DFT results

Compound, Symmetry, System, Functional, Atomic volume [Å³/atom], lab value
triclinic H2ZnSO5, #2, -2.4% biaxial strain in the (100) plane, PBEsol, 9, unstrained H2ZnSO5 (C2/c): volume = 9.83 Å³/atom (diffraction)